Computed values

| formula | space group | system | experimental value | functional | remark | result |
|---|---|---|---|---|---|---|
| scheelite calcium tungstate | - | - | highest zone-centre phonon 910 cm⁻¹ (spontaneous Raman) | PBE0 | without LO-TO splitting | highest phonon wavenumber at q = 0 (without LO–TO splitting) 949 cm⁻¹ |
| Sr2Co2O5 | Ima2 | - | - | HSE06+D3 | - | computed smallest direct gap 2.66 eV |
| iridarsenite (iridium diarsenide) | P2₁/c, No. 14 | on the r2SCAN structure | optical gap 1.0 eV (300 K, direct, approximate) | G₀W₀@r2SCAN, plus r2SCAN's shift by spin-orbit coupling | - | computed energy gap 1.2 eV |
| sodium borohydride | P4₂/nmc, No. 137 | - | - | revPBE | - | mean atomic volume 10 A^3/atom |
| barium nickel tantalate | P3̄m1, No. 164 | - | - | r2SCAN0 | - | computed smallest direct gap 6.27 eV |
| monoclinic boron sulfide | - | - | volume 20.04 Å³/atom (diffraction) | HSEsol | - | mean atomic volume 21 A^3/atom |
| rock-salt EuS | Fm-3m | - | zone-centre LO phonon 266.5 cm⁻¹ (cubic, IR measurement) | DFT-HSE06 | - | highest Γ phonon frequency (with NAC) 257 cm⁻¹; longitudinal-optical (LO) phonon frequency at the Brillouin zone center 257 cm⁻¹ |
| B12 H10 O24 Zn1 | P2₁/c, No. 14 | - | - | revPBE | - | formation energy from the elements -1.8 eV per atom |